DFT results

* ordered Si0.5Ge0.5 in P3m1, trigonal, +0.75% [0001] uniaxial strain: PW91 total energy per atom referenced to zero strain 0.663 meV per atom, uniaxial stress (tension positive) 1.276 GPa
* Pb2Se2VO8Cl in P21, monoclinic, at a pressure of 2 GPa: DFT-PBEsol volume per atom 14.9 Å³/atom [measured: Pb2Se2VO8Cl (P21) at ambient pressure: volume = 15.75 Å³/atom (293 K, diffraction)]
* ordered In0.25Ga0.25Al0.5Sb in Pmm2, orthorhombic, at a pressure of 1 GPa: DFT-PBE orientationally averaged effective hole mass (harmonic average) 0.075 mₑ
* Ba2In2O5 in Ima2: DFT-PBEsol longest O–neighbour distance in the first coordination sphere 2.146 angstrom
* Cd3ZnSe2Te2 in P3m1, -3% uniaxial strain along [0001]: DFT-PBE total energy per atom referenced to zero strain 5.015 meV per atom, uniaxial stress (tension positive) -1.688 GPa
* LiCuIn2S4 in I-4, tetragonal: DFT-PBE C13 41.21 GPa, C33 69.29 GPa, C44 29.85 GPa, isotropic Poisson ratio (VRH) 0.313, speed of sound (longitudinal, polycrystalline) 4.421 km s⁻¹, v_t (polycrystal) 2.308 km s⁻¹
* Co7Ge4 in P-6m2, +1.5% biaxial strain in the (0001) plane, other dimensions held: DFT (LDA) density of states N(E) averaged over approximately E_F ± 0.4 eV 1.164 states/eV per atom, spin polarization around the Fermi energy -25.21 %, largest local magnetic moment (spin contribution) 0.882 μ_B, avg. in-plane stress (+ = tension) 7.676 GPa
* Ba2TiRuO6 in P4/mmm: DFT-PBE lowest optical phonon frequency at Γ (imaginary shown as negative) -141.7 1/cm
* VNbO4 in P-421m, -0.8% biaxial strain in the (110) plane: DFT-PBEsol volume per atom 10.6 Å³/atom
* SrVN2 in P21/c, monoclinic: vdW-DF-cx (remark: doubtful) formation energy per atom -1.52 eV/atom
* CuZr in Cm, monoclinic, (100) in-plane biaxial strain of +1%: EAM (force field) (remark: doubtful: it relaxed to a cell whose proportions differ from the given one's by over 8%) volume per atom 18.4 Å³/atom
* LaTiO2S in P4/mmm, tetragonal: DFT-PBE formation energy per atom -2.52 eV/atom
* wurtzite GaP in P63mc: PBE+D3(BJ) volume per atom 20.7 Å³/atom [measured: GaP (F-43m): volume = 20.24 Å³/atom (diffraction)]
* MgY2Te4 in P-6m2, hexagonal, (0001) in-plane biaxial strain of +1%: MACE-MPA-0 (machine-learned potential) (remark: without LO-TO splitting) highest optical phonon frequency at Γ 256 1/cm
* hexagonal BN: DFT (LDA) volume per atom 8.8 Å³/atom [measured: volume = 9.04 Å³/atom (diffraction)]
* ScInAlN3 in P3m1, trigonal: PET-OMAD-S (machine-learned potential) (remark: without LO-TO splitting) highest optical phonon frequency at Γ 663 1/cm
* Cd2HgS2Te in P3m1: DFT-PBEsol C44 12.60 GPa, isotropic Poisson ratio (VRH) 0.372, speed of sound (longitudinal, polycrystalline) 3.424 km s⁻¹, v_t (polycrystal) 1.545 km s⁻¹, Debye temperature derived from elastic moduli 171.4 K
* ZB GaAs: GFN1-xTB (tight binding) Hill shear modulus 29.52 GPa, E_VRH 75.31 GPa, C11 83.74 GPa, C12 42.03 GPa, C44 37.26 GPa, isotropic Poisson ratio (VRH) 0.276 [measured: shear modulus = 46.6 GPa, Young's modulus = 116 GPa, C11 = 118.8 GPa (zinc blende), C12 = 53.8 GPa (cubic, single crystal), C44 = 59 GPa (cubic, single crystal, 298 K, adiabatic), Poisson's ratio = 0.24]
* Cu2AsF in P-4m2, tetragonal: DFT-PBEsol formation energy per atom -0.39 eV/atom
* W2MoO9 in Cmmm, orthorhombic: PET-OMAD-S (machine-learned potential) volume per atom 15.0 Å³/atom
* Sc4AlGaN6 in C2, monoclinic: DFT-PBE calculated smallest valence-to-conduction band gap at the same k-point 1.526 eV
* ordered AlAs0.75Sb0.25 in R3m, rhombohedral: DFT (LDA) (remark: doubtful) effective mass of electrons 0.32 mₑ
* KDyS2 in R-3m, rhombohedral: DFT-PBE crystal density 4.191 g/cm³, ⟨d_NN⟩ 2.885 angstrom, lattice parameter along the a axis 4.063 angstrom, c 22.10 angstrom, avg. NN distance at the K site (6 neighbors) 3.217 angstrom [measured: a = 4.032 Å (single crystal, single-crystal X-ray diffraction)]
* BaSrZr2O6 in Fm-3m: TPSS volume per atom 14.7 Å³/atom